Calculated properties

GGA-PBEsol run on β-Bi2O3 finished: lattice parameter a = 7.770 Å, length of lattice vector c = 5.550 Å, mass per unit volume = 9.237 g/cm3, mean nearest-neighbor separation = 2.136 Å; vs observed: a = 7.743, c = 5.631 Å (β), density 9.14 g/cm³ (β, tetragonal)
GGA-PBE run on ScPdSb (space group No. 216), on the lattice of ScNiSb finished: c44 = 69.98 GPa, Hill-averaged Poisson ratio = 0.344, longitudinal wave speed c_L in a polycrystal = 5.667 km s⁻¹, speed of sound (shear waves, polycrystal) = 2.765 km s⁻¹, Debye temperature from elastic wave velocities = 346.6 K
GGA-PBEsol run on Li2PNO2 (space group No. 36), +2% biaxial strain in the (010) plane (remark: doubtful) finished: hole conductivity effective mass (directional harmonic mean) = 5.469 mₑ
r²SCAN run on LaYLu2O6 (space group Pm) (remark: doubtful: the result may have an error that comes from the set-up or the analysis) finished: first-shell Lu bond distance (max.) = 2.549 Å
GGA-PBE run on MnFePtCo (space group No. 47), +1% biaxial strain in the (100) plane, other dimensions held (remark: doubtful) finished: N(E) within ~0.4 eV of E_F = 1.163 states/eV per atom, maximum atom-resolved spin moment = 3.130 Bohr magnetons, ΔE vs. the undeformed cell = 1.925 meV/atom, direction-averaged in-plane stress σ_ip (positive for tension) = 2.409 GPa
LDA run on Janus SnSSe finished: calculated minimum direct energy gap = 0.981 eV
GGA-PBEsol run on ordered Ta0.5Nb0.5C (space group No. 8), -1% uniaxial strain along [001] finished: calculated bandgap = 0.00 eV
PET-OMat-S (machine-learned potential) run on ordered ZnS0.5Se0.5 (space group No. 115), -1.5% biaxial strain in the (110) plane finished: ΔE vs. the undeformed cell = 2.590 meV/atom, direction-averaged in-plane stress σ_ip (positive for tension) = -1.279 GPa
PBE+D3(BJ) run on rock salt CsI, -3% biaxial strain in the (001) plane finished: atomic volume = 54.4 Å³/atom; vs observed: unstrained CsI (Pm-3m): volume 47.62 Å³/atom (diffraction)
PET-MAD-S 1.6 (machine-learned potential) run on wurtzite AlN (remark: without LO-TO splitting) finished: highest optical phonon frequency at Γ = 732 1/cm; vs observed: AlN (F-43m): highest zone-centre phonon 646 cm⁻¹ (film, infrared spectroscopic ellipsometry)
MACE-MPA-0+D3(BJ) (machine-learned potential) run on BaPbSn2O6 (space group No. 8) finished: E_form = -2.04 eV/atom
PBEsol+U run on ErTa (space group No. 187) finished: N(E) within ~0.2 eV of E_F = 1.039 states/eV per atom, mean carrier speed at the Fermi energy = 3.125 10⁵ m/s, DOS spin polarization near E_F = -6.33 %, maximum atom-resolved spin moment = 2.992 Bohr magnetons
r²SCAN run on ScBiSb2S6, nanosheet (remark: doubtful) finished: EA = 5.04 eV
GGA-PBE run on ordered Ga0.5Al0.5Sb (space group No. 26) finished: electron band mass = 0.03 mₑ
GFN1-xTB (tight binding) run on BN, sheet, +1.6% biaxial strain in its plane (remark: without LO-TO splitting) finished: highest optical phonon frequency at Γ = 1161 1/cm
WC run on ordered Ge0.25Si0.75O2 (space group No. 5), +0.8% biaxial strain in the (001) plane finished: hole conductivity effective mass (directional harmonic mean) = 2.316 mₑ
PW91 run on rock salt ScN (space group No. 225), +3.6% biaxial strain in the (001) plane finished: atomic volume = 12.1 Å³/atom; vs observed: unstrained ScN (Fm-3m): volume 11.46 Å³/atom (diffraction)
GGA-PBEsol run on anatase TiO2 (space group No. 141), +2% uniaxial strain along [110], other dimensions held finished: ΔE vs. the undeformed cell = 4.108 meV/atom, axial stress under uniaxial loading (tensile positive) = 6.065 GPa
PET-OMat-S (machine-learned potential) run on SnSi2 (space group No. 156) finished: atomic volume = 25.2 Å³/atom
LAK run on Nb2Ti6Si7Ge (space group Pmmm), +2.25% shear strain between [100] and [010] finished: calculated bandgap = 0.00 eV
LDA run on ordered Hf0.5Ti0.5Te2 (space group No. 65) (remark: doubtful: it includes the strain energy of another functional's geometry) finished: E_form = -0.60 eV/atom
PET-OMat-S+D3(BJ) (machine-learned potential) run on ScAl5N6 (space group No. 12), +1% uniaxial strain along [010] finished: ΔE vs. the undeformed cell = 1.243 meV/atom, axial stress under uniaxial loading (tensile positive) = 4.587 GPa
GFN1-xTB (tight binding) run on Ga3YN4 (space group No. 8) (remark: doubtful: it relaxed to a cell whose proportions differ from the given one's by over 8%) finished: atomic volume = 11.4 Å³/atom
PBE+D3(BJ) run on InTe (space group No. 194) finished: lattice parameter a = 4.310 Å, length of lattice vector c = 17.54 Å, mass per unit volume = 5.707 g/cm3, mean nearest-neighbor separation = 2.822 Å, distance from indium to the closest atom in its first coordination shell = 2.786 Å, first-shell In bond distance (max.) = 2.859 Å; vs observed: InTe (tetragonal, I4/mcm): density 6.29 g/cm³